{"formula": "AlGa2P3O12", "sg": "C2", "case": "[010] axis strained by +3%, remaining dimensions unchanged", "xc": "HSE06@PBE", "calculated Eg^dir [eV]": 6.576}
{"formula": "Al3NPAs", "sg": "P3m1", "xc": "revPBE", "average volume per atom [Å³/atom]": 18.4}
{"formula": "Sc3Al2N5", "sg": "I4/mmm", "xc": "DFT (PBE)", "calculated Eg^dir [eV]": 0.295}
{"formula": "Zr4NbN5", "sg": "Immm", "xc": "DFT (PBEsol)", "DOS within ~0.2 eV of EF [states/eV per atom]": 0.371}
{"formula": "ferroelectric orthorhombic HfO2", "xc": "PW91", "calculated Eg^dir [eV]": 4.607, "measured": "HfO2 (monoclinic, P21/c): smallest direct gap = 5.61 eV (powder, 300 K, diffuse reflectance)"}
{"formula": "ZrRuN2", "sg": "R-3m", "xc": "DFT (PBE)", "formation enthalpy [eV atom⁻¹]": -0.78}
{"formula": "NiO", "sg": "Fm-3m", "xc": "DFT (PBEsol)", "remark": "not the ground state", "theoretical density [g/cm3]": 7.143, "mean distance to the closest neighbouring atom [Å]": 2.055, "a [Å]": 4.111, "mean Ni-site bond distance (CN = 6) [Å]": 2.055, "measured": "density = 6.81 g/cm³, a = 4.177 Å (fcc)"}
{"formula": "TiMoSi4", "sg": "Amm2", "case": "biaxially strained by -1.2% in the (100) plane", "xc": "DFT (PBEsol)", "calculated energy gap [eV]": 0.00}
{"formula": "pyrochlore La2Ti2O7", "xc": "r²SCAN0", "calculated Eg^dir [eV]": 5.409, "measured": "La2Ti2O7 (P21): optical gap = 4.05 eV (from a Tauc plot, at an unstated temperature, by diffuse reflectance, on a powder)"}
{"formula": "B4NPAs2", "sg": "Pmm2", "case": "under 4.5 GPa", "xc": "PBE+D3(BJ)", "cell parameter along the b axis [Å]": 6.191, "theoretical density [g/cm3]": 3.788, "mean distance to the closest neighbouring atom [Å]": 1.716, "volume strain εV [%]": -11.54}
{"formula": "Ti5C2N3", "sg": "I4/mmm", "case": "-3% uniaxial strain along [001]", "xc": "PET-OMat-S (machine-learned potential)", "E_strain [meV atom⁻¹]": 14.51, "σ (uniaxial, tension positive) [GPa]": -16.67}
{"formula": "LiOH", "sg": "P4/nmm", "case": "+2% equibiaxial strain in (001), other strain components zero", "xc": "HSE06@PBE", "calculated Eg^dir [eV]": 5.994}
{"formula": "GaAl2P3", "sg": "P3m1", "xc": "DFT (PBEsol)", "average volume per atom [Å³/atom]": 20.4}
{"formula": "Sr2TiSnO6", "sg": "I4/m", "case": "on the lattice of Sr2HfSnO6", "xc": "mBJ", "electron band mass [m₀]": 0.52}
{"formula": "RuCoNiSi6", "sg": "Imm2", "xc": "PET-OMat-S (machine-learned potential)", "remark": "without LO-TO splitting", "maximum zone-center phonon frequency (no LO-TO splitting) [1/cm]": 363}
{"formula": "ordered Ge0.75Si0.25", "sg": "R3m", "xc": "GFN1-xTB (tight binding)", "remark": "doubtful: the gap is so narrow that the bands may be inverted", "hole conductivity effective mass (directional harmonic mean) [m₀]": 0.106}
{"formula": "Ni12HgAl3", "sg": "P4/mmm", "xc": "PET-OMat-S (machine-learned potential)", "shear modulus (VRH average) [GPa]": 71.18, "Young's modulus (Voigt–Reuss–Hill average) [GPa]": 188.2, "elastic stiffness coefficient c11 [GPa]": 230.5, "elastic stiffness coefficient c12 [GPa]": 150.0, "elastic stiffness coefficient c13 [GPa]": 150.0, "elastic stiffness coefficient c33 [GPa]": 226.2}
{"formula": "Ta2W2Mo", "sg": "I4mm", "case": "biaxially strained by +3% in the (001) plane", "xc": "PW91", "calculated energy gap [eV]": 0.00}
{"formula": "ordered Hf0.25Ti0.75O2", "sg": "Cm", "case": "-2.25% equibiaxial strain in (001), other strain components zero", "xc": "GFN1-xTB (tight binding)", "electron band mass [m₀]": 1.87}
{"formula": "NaBiO3", "sg": "R-3", "case": "lattice fixed to that of NaNbO3", "xc": "GLLB-SC", "remark": "doubtful", "hole conductivity effective mass (directional harmonic mean) [m₀]": 3.264}
{"formula": "TiTaCo6", "sg": "P4/mmm", "case": "uniaxial strain ε = -1% along [100]", "xc": "DFT (PBEsol)", "DOS within ~0.2 eV of EF [states/eV per atom]": 1.127, "E_strain [meV atom⁻¹]": 0.905, "σ (uniaxial, tension positive) [GPa]": -2.430}
{"formula": "Ba2FeTaO6", "sg": "P4/mmm", "case": "uniaxial strain ε = -3% along [110]", "xc": "r2SCAN meta-GGA", "remark": "not the ground state", "magnetization M [Bohr magnetons per atom]": 0.47}
{"formula": "Au3PS3", "sg": "R3c", "xc": "PET-OMat-S (machine-learned potential)", "elastic stiffness coefficient c44 [GPa]": 12.09, "isotropic Poisson ratio (VRH)": 0.386, "longitudinal wave speed cL in a polycrystal [km s⁻¹]": 2.314, "polycrystalline shear wave velocity [km s⁻¹]": 0.996, "Debye temperature (elastic) [K]": 119.0}
{"formula": "TaNbCN", "sg": "R3m", "xc": "PET-OMat-S (machine-learned potential)", "average volume per atom [Å³/atom]": 11.2}
{"formula": "GaPN2O", "sg": "Cm", "case": "+3% biaxial strain in the (001) plane, other dimensions held", "xc": "HSE06@PBE", "calculated Eg^dir [eV]": 4.575}
{"formula": "InCu2Sb", "sg": "P-6m2", "xc": "revPBE", "remark": "doubtful: it includes the strain energy of another functional's geometry", "formation enthalpy [eV atom⁻¹]": -0.02}
{"formula": "KYPb2O6", "sg": "I-42m", "xc": "MACE-MPA-0+D3(BJ) (machine-learned potential)", "average volume per atom [Å³/atom]": 14.6}
{"formula": "Rb4CuSbBr3", "sg": "P-6m2", "xc": "RPBE", "formation enthalpy [eV atom⁻¹]": -1.20}
{"formula": "α-Zr", "sg": "P63/mmc", "case": "+3.38% shear strain between [0001] and [1-100]", "xc": "DFT (PBE)", "mean distance to the closest neighbouring atom [Å]": 3.140, "shortest Zr–neighbor distance in the first coordination shell [Å]": 3.140, "longest Zr bond length in the first coordination shell [Å]": 3.243}
{"formula": "Hf4WC5", "sg": "R-3m", "case": "+2.4% uniaxial strain along [0001]", "xc": "DFT (PBEsol)", "a [Å]": 3.195, "lattice parameter c [Å]": 40.36, "theoretical density [g/cm3]": 13.37, "mean distance to the closest neighbouring atom [Å]": 2.267, "shortest C–neighbor distance in the first coordination shell [Å]": 2.216, "longest C bond length in the first coordination shell [Å]": 2.314}
{"formula": "NbW", "sg": "Cmmm", "case": "uniaxial strain ε = -0.75% along [010]", "xc": "DFT (PBEsol)", "average volume per atom [Å³/atom]": 16.4}
{"formula": "AgBiNb4O12", "sg": "P-1", "xc": "DFT (PBE)", "calculated energy gap [eV]": 2.33}